Sc$_5$Ag$_4$Cd (P4/mmm) was studied in MACE-MPA-0 (machine-learned potential) (remark: without LO-TO splitting), where its ω$_{max}$(Γ) equals 178 cm⁻¹.
thiourea (CH$_4$N$_2$S) (Pnma) (at a pressure of 1.5 GPa) was studied in rVV10 (remark: without LO-TO splitting), where its ω$_{max}$(Γ) equals 3419 cm⁻¹. When CH4N2S (Pnma) at ambient pressure is measured, the highest zone-centre phonon is 3377 cm⁻¹ (powder, FTIR transmission).
Within MACE-MPA-0+D3(BJ) (machine-learned potential), C$_5$H$_5$N$_3$O (P-1) (at a pressure of 2 GPa) (remark: without LO-TO splitting) is found to have an ω$_{max}$(Γ) of 3538 cm⁻¹.
Within HSEsol, HfTa (Pm-3m) (-2.25% biaxial strain in the (001) plane) (remark: without LO-TO splitting) is found to have an ω$_{max}$(Γ) of 139 cm⁻¹.
Al$_3$NiS$_6$ (R-3) was studied in PET-OMat-S (machine-learned potential) (remark: without LO-TO splitting), where its ω$_{max}$(Γ) equals 370 cm⁻¹.
LiBa$_2$AgP$_2$ (P-6m2) was studied in r²SCAN (remark: without LO-TO splitting), where its ω$_{max}$(Γ) equals 347 cm⁻¹.
Within PET-OMat-S (machine-learned potential), Pb$_4$ZnSe$_3$Te$_2$ (R-3m) (remark: without LO-TO splitting) is found to have an ω$_{max}$(Γ) of 147 cm⁻¹.
BaSr$_3$Au$_4$Pb$_4$ (C2/m) was studied in SevenNet-l3i5 (machine-learned potential) (remark: without LO-TO splitting), where its ω$_{max}$(Γ) equals 106 cm⁻¹.
Within rVV10, C$_4$F$_{12}$O$_5$Sb$_2$ (C2/c) (remark: without LO-TO splitting) is found to have an ω$_{max}$(Γ) of 1576 cm⁻¹.
C$_{12}$H$_{24}$MnN$_6$O$_2$S$_4$ (P2$_1$/c) (at a pressure of 2 GPa) was studied in MACE-MPA-0+D3(BJ) (machine-learned potential) (remark: without LO-TO splitting), where its ω$_{max}$(Γ) equals 3284 cm⁻¹.
Rb$_2$K$_2$HgP$_2$ (R-3m) was studied in GGA-PBEsol (remark: without LO-TO splitting), where its ω$_{max}$(Γ) equals 326 cm⁻¹.
Gd3O2F4 (I4/mmm) was studied in SevenNet-0 (machine-learned potential) (remark: without LO-TO splitting), where its ω$_{max}$(Γ) equals 421 cm⁻¹.
PtNiGeSi (P4mm) was studied in PET-OMat-S (machine-learned potential) (remark: without LO-TO splitting), where its ω$_{max}$(Γ) equals 373 cm⁻¹.
Within PET-OMat-S (machine-learned potential), Ti$_2$VNi$_3$ (R-3m) (remark: without LO-TO splitting) is found to have an ω$_{max}$(Γ) of 374 cm⁻¹.
Within MACE-MPA-0 (machine-learned potential), Ta$_3$WGe$_3$ (R3m) (remark: without LO-TO splitting) is found to have an ω$_{max}$(Γ) of 165 cm⁻¹.
Within GGA-PBEsol, La$_{12}$Pb$_3$Al (P4/mmm) (remark: without LO-TO splitting) is found to have an ω$_{max}$(Γ) of 180 cm⁻¹.
C$_{20}$H$_{10}$N$_2$ (P-1) was studied in PET-OMat-S+D3(BJ) (machine-learned potential) (remark: without LO-TO splitting), where its ω$_{max}$(Γ) equals 3165 cm⁻¹.
USn (Pm-3m) was studied in GGA-PBEsol (remark: without LO-TO splitting), where its ω$_{max}$(Γ) equals 132 cm⁻¹.
HgSnSeTe (P4/mmm) was studied in rVV10 (remark: without LO-TO splitting), where its ω$_{max}$(Γ) equals 103 cm⁻¹.
Ru$_2$NiAgAl$_6$ (Amm2) was studied in PET-OMat-S (machine-learned potential) (remark: without LO-TO splitting), where its ω$_{max}$(Γ) equals 405 cm⁻¹.
Fe$_5$Al$_4$Si (P4/mmm) was studied in GGA-PBEsol (remark: without LO-TO splitting), where its ω$_{max}$(Γ) equals 375 cm⁻¹.
LaAuO$_3$ (Pm-3m) was studied in GGA-PBEsol (remark: without LO-TO splitting), where its ω$_{max}$(Γ) equals 696 cm⁻¹.
AgCu$_2$VSe$_4$ (P-42m) was studied in GGA-PBEsol (remark: without LO-TO splitting), where its ω$_{max}$(Γ) equals 338 cm⁻¹.
Within MACE-MPA-0 (machine-learned potential), Ba2LaCoO6 (Fm-3m) (remark: without LO-TO splitting) is found to have an ω$_{max}$(Γ) of 545 cm⁻¹.